Q: What does MACE-MPA-0 (machine-learned potential) give for Zn3SnO4 (P3m1, no. 156)?
A: The lowest optical phonon at the zone centre (negative if imaginary) is 33.09 cm⁻¹.

Task: estimate the PBEsol result for TaWSi2 (P4/mmm).
Answer: density of states within about 0.2 eV of the Fermi level 0.665 states/eV per atom and mean Fermi velocity 5.692 10⁵ m/s

Q: What does MACE-MPA-0 (machine-learned potential) give for caesium iodide (CsI) (Fm-3m, no. 225) (-3% (001) biaxial strain)?
A: The energy relative to the unstrained cell is 9.992 meV/atom and the mean in-plane stress, positive in tension is -0.984 GPa.

Q: What does GFN1-xTB (tight binding) give for Ge2Si (Imm2) (at 2 GPa) (remark: without LO-TO splitting)?
A: The highest zone-center phonon is 340 cm-1.

Task: estimate the GW (G0W0@PBE) result for rock-salt germanium monotelluride (remark: doubtful: the gap is so narrow that the bands may be crossed or inverted).
Answer: computed band gap 0.12 eV
In the lab, GeTe (distorted rock salt, R3m) shows a band gap of 0.6 eV.

Q: What does PBE give for an isolated sheet of Ge2PtS3Se3 (in the Sn2PtS3Se3 lattice) (remark: doubtful)?
A: The electron affinity is 5.13 eV.

Task: estimate the MACE-MPA-0 (machine-learned potential) result for copper iron tin selenide (Cu2FeSnSe4) (I-42m, no. 121) (-1.5% axial strain in the [110] direction).
Answer: energy relative to the unstrained cell 0.866 meV/atom and uniaxial stress, positive in tension -0.786 GPa

Task: estimate the PBEsol result for hexagonal SnTi3.
Answer: lattice constant a 5.833 Å, lattice constant c 4.697 Å, density 6.294 g/cm³ and mean distance to the nearest neighbour 2.881 Å
In the lab, it shows a = 5.916, c = 4.764 Å (hexagonal D0_19, literature value) and a density of 6 g/cm³.

Task: estimate the SCAN result for marcasite iron ditelluride (remark: doubtful: it includes the strain energy of another functional's geometry).
Answer: formation energy -0.17 eV/atom
Measurements on FeTe2 (Pnnm) find a formation enthalpy of -17.3 kcal/mol (ε, 298 K).

Q: What does PBEsol give for Fe2PtPd (Pmm2) (no spin)?
A: The density of states within about 0.4 eV of the Fermi level is 1.917 states/eV per atom and the energy relative to the ferromagnetic start is 508.9 meV per Fe atom.

Task: estimate the PBE result for SnGe5Se2Te4 (Cm, no. 8) (+1% axial strain in the [001] direction).
Answer: electron effective mass 0.19 m_e

Task: estimate the PBEsol result for Pt2GeSi (Pmn21).
Answer: density of states within about 0.2 eV of the Fermi level 0.236 states/eV per atom

Task: estimate the MACE-MPA-0 (machine-learned potential) result for Ni2FeO4 (Fd-3m, no. 227) (+0.5% (001) biaxial strain).
Answer: energy relative to the unstrained cell 0.348 meV/atom and mean in-plane stress, positive in tension 1.027 GPa

Q: What does vdW-DF-cx give for CdTiO2Cl2 (Pmm2)?
A: The formation energy is -2.06 eV/atom.

Task: estimate the r2SCAN result for AlBNP (P-6m2) (+1.5% shear strain between [1-100] and [11-20]).
Answer: computed band gap 0.78 eV

Q: What does PBEsol give for Mg3HgS2Se2 (P3m1, no. 156)?
A: The elastic constant C13 is 37.69 GPa, the elastic constant C33 is 79.17 GPa, the elastic constant C44 is 13.63 GPa, the Poisson's ratio (Hill average) is 0.365, the longitudinal speed of sound in a polycrystal is 4.240 km/s and the transverse speed of sound in a polycrystal is 1.956 km/s.

Task: estimate the SevenNet-0 (machine-learned potential) result for SnCdS3 (R32, no. 155) ([0001]–[11-20] shear strain: +3%).
Answer: energy relative to the unstrained cell 0.818 meV/atom and shear stress 0.393 GPa

Task: estimate the LDA result for a sheet of GeSe (+2.4% uniaxial strain along a shortest lattice vector) (remark: doubtful).
Answer: hole mass (harmonic mean over directions) 0.094 m_e

Q: What does r2SCAN give for Cd5SSe3Te (Imm2, no. 44)?
A: The formation energy is -0.72 eV/atom.

Task: estimate the PBE result for InAl5N6 (P31m, no. 157) (remark: without LO-TO splitting).
Answer: highest zone-center phonon 741 cm-1

Q: What does PBE+D3 give for Sn2CuAu (Pmma, no. 51) ([100]–[001] shear strain: +4.5%)?
A: The density of states within about 0.2 eV of the Fermi level is 0.354 states/eV per atom.

Q: What does PBE give for hafnium titanate (HfTiO4) (P21212, no. 18) (-2% (001) biaxial strain)?
A: The hole mass (harmonic mean over directions) is 1.211 m_e and the mean in-plane stress, positive in tension is -6.609 GPa.

Task: estimate the PBEsol result for InAgKCsCl6 (P42/mmc, no. 131).
Answer: density 3.624 g/cm³, mean distance to the nearest neighbour 2.747 Å, lattice constant a 7.350 Å and lattice constant c 10.30 Å

Q: What does PBEsol give for WTaN2 (Cm, no. 8) (-1.6% (001) biaxial strain)?
A: The density of states within about 0.4 eV of the Fermi level is 0.377 states/eV per atom, the energy relative to the unstrained cell is 11.06 meV/atom and the mean in-plane stress, positive in tension is -9.038 GPa.

Q: What does LAK give for Cu3NiRu (I4mm, no. 107) ((110) biaxial strain, ε∥ = -2.4%, ε⊥ = 0)?
A: The density of states within about 0.2 eV of the Fermi level is 0.869 states/eV per atom.

Q: What does PBE0 give for Al2AsSb (R3m, no. 160) (+2% axial strain in the [11-20] direction)?
A: The computed smallest direct gap is 1.600 eV.

Task: estimate the WC result for cubic rubidium lead tribromide.
Answer: computed band gap 1.44 eV

Task: estimate the PBE result for pseudobrookite magnesium dititanate (+3% (001) biaxial strain).
Answer: longest distance from Ti to its first shell of neighbours 2.231 Å and strain normal to the (001) plane -2.066 %

Task: estimate the PBE result for EuZn2PAs (P3m1) (+2.4% shear strain between [11-20] and [1-100]).
Answer: magnetic moment 1.39 μB/atom

Task: estimate the PBEsol result for Zn2Mg2S3Se (P3m1, no. 156) ((10-10) biaxial strain, ε∥ = +2.4%, ε⊥ = 0).
Answer: hole mass (harmonic mean over directions) 0.567 m_e, energy relative to the unstrained cell 9.568 meV/atom and mean in-plane stress, positive in tension 3.140 GPa

Q: What does HSE06+D3(BJ) give for Cu7InO4 (C2/m, no. 12) (-3% (001) biaxial strain)?
A: The computed smallest direct gap is 1.210 eV.

Task: estimate the PBEsol result for beta-tin Si (I41/amd).
Answer: volume 15.1 Å³/atom
In the lab, Si (Fd-3m) shows a volume of 20.02 Å³/atom (300 K, diffraction).